Computed values

We ran PBE on rock-salt aluminum nitride and found that its volume per atom is 8 A^3/atom. Experimentally, AlN (P63mc) has a volume of 10.43 Å³/atom (diffraction).

When orthorhombic copper tin zinc oxide CuSn<sub>2</sub>Zn<sub>3</sub>O<sub>6</sub> (space group Pmm2, no. 25) (at 6 GPa) is calculated with PBE+D3(BJ), the a-axis lattice constant is 3.208 Å, the unit-cell edge length b is 10.60 Å, the unit cell dimension c is 4.386 Å, the density is 6.604 g cm⁻³ and the nearest-neighbor distance averaged over all atoms is 1.976 Å.

When orthorhombic tungsten trioxide (space group Cmcm, no. 63) (uniaxially strained by +2.4% along [001]) is calculated with r2SCAN, the strain-induced change in total energy is 9.223 meV per atom and the uniaxial stress (tension positive) is 9.229 GPa.

We ran PBE+rVV10L on hexagonal LiCdSn intermetallic (space group P6<sub>3</sub>/mmc, no. 194) (remark: doubtful: it includes the strain energy of another functional's geometry) and found that its formation enthalpy is -0.2 eV atom⁻¹.

We ran rev-vdW-DF2 on trigonal SbBN<sub>2</sub> (space group P-3m1, no. 164) and found that its density is 4.747 g cm⁻³, its nearest-neighbor distance averaged over all atoms is 1.843 Å, its a-axis lattice constant is 2.861 Å, its unit cell dimension c is 15.84 Å and its mean distance d<sub>avg</sub> of the 3 nearest atoms from the Sb site is 2.035 Å.

When SrZrFe4 (space group F-43m) (no spin) is calculated with RPBE (remark: doubtful: it includes the strain energy of another functional's geometry), the E − E<sub>FM</sub> (reference started ferromagnetic) is 409.0 meV per Fe atom.

We ran MACE-MPA-0 (machine-learned potential) on trigonal ruthenium cobalt silicide RuCo<sub>2</sub>Si<sub>6</sub> (space group P-3m1, no. 164) (uniaxially strained by +1.5% along [0001]) and found that its strain-induced change in total energy is 1.308 meV per atom and its uniaxial stress (tension positive) is 2.026 GPa.

We ran PET-OMat-S+D3(BJ) (machine-learned potential) on Ga4Al2P3As3 (space group P3m1) and found that its volume per atom is 22 A^3/atom.

We ran PBE+D3(BJ) on tetragonal NaSb<sub>2</sub>NbO<sub>6</sub> (space group P4mm, no. 99) (at 4 GPa) (remark: doubtful) and found that its distance from antimony to the closest atom in its first coordination shell is 2.006 Å.

We ran PBE on Sr2CoMoO6 (space group Fm-3m) and found that its average DOS within approximately ±0.2 eV of the Fermi level is 0.405 states/eV per atom, its spin polarization near E<sub>F</sub> is -93.72 % and its maximum site-projected spin moment is 2.589 μ_B.

When 4H-SiC (space group P63mc) is calculated with PBE, the hole conductivity effective mass (directional harmonic mean) is 0.639 mₑ. In the lab, it shows a hole mass of 1 m_e (4H, 300 K).

We ran PBE on tetragonal lanthanum cadmium sulfide La<sub>2</sub>CdS<sub>4</sub> (space group I-42d, no. 122) and found that its density is 5.138 g cm⁻³, its nearest-neighbor distance averaged over all atoms is 2.752 Å, its a-axis lattice constant is 8.625 Å, its unit cell dimension c is 9.010 Å and its mean distance d<sub>avg</sub> of the 4 nearest atoms from the S site is 2.871 Å. When La2CdS4 (Th3P4 type, I-43d) is measured, the density is 5.19 g/cm³ (calculated from X-ray cell).